DFT results

wurtzite AlAs, biaxially strained by +1.2% in the (10-10) plane by GW (G0W0 from PBE) → calculated smallest direct gap 2.390 eV; vs measured: unstrained AlAs (F-43m): smallest direct gap 3.02 eV (at room temperature)
ordered Mg0.5Zn0.5O (space group #156) by RPBE+D3 → calculated smallest direct gap 1.860 eV; vs measured: Mg0.5Zn0.5O (alloy, P63mc): band gap 4.5 eV (film)
GaAlN2 (space group P3m1) by PBE0 → calculated smallest direct gap 4.868 eV
LaTaO4 (space group #115) by HSE06@PBE → calculated smallest direct gap 4.485 eV
Pb2TiSnO6 (space group Pmm2), +2.25% shear strain between [100] and [001] by DFT-PBEsol → calculated smallest direct gap 2.181 eV
Ba2HfPbO6 (space group #123) by DFT-HSE06 → calculated smallest direct gap 3.142 eV
alpha-LiAlO2 (space group #166), under 12 GPa by DFT-PBE → calculated smallest direct gap 7.035 eV
tetragonal PbTiO3 by SCAN → calculated smallest direct gap 2.525 eV
ordered AlSe0.625S0.375 (space group #6), biaxially strained by +0.8% in the (001) plane by HSE06@PBE → calculated smallest direct gap 1.839 eV
zinc-blende MgS by DFT-r2SCAN → calculated smallest direct gap 4.142 eV
2H-WTe2 (space group #194) by PBE0@PBE → calculated smallest direct gap 2.173 eV
ordered W0.75Mo0.25SeTe0.75S0.25 (space group #6) by DFT-HSE06 → calculated smallest direct gap 1.249 eV
hexagonal BN, uniaxially strained by +1.5% along [0001] by HSE06@PBE → calculated smallest direct gap 4.905 eV; vs measured: BN (hexagonal (h-BN), P63/mmc): smallest direct gap 6.4 eV (film, 300 K, photocurrent spectroscopy)
Cd2HgS3 (space group #119) by HSE06@PBE (remark: doubtful: the k-mesh, or the interpolation on it, may be too coarse) → calculated smallest direct gap 1.374 eV
ordered ZnTe0.75S0.25 (space group #215) by DFT-PBEsol → calculated smallest direct gap 1.021 eV
RbKO8Br2 (space group R3m) by PBEsol+D3(BJ) → calculated smallest direct gap 2.894 eV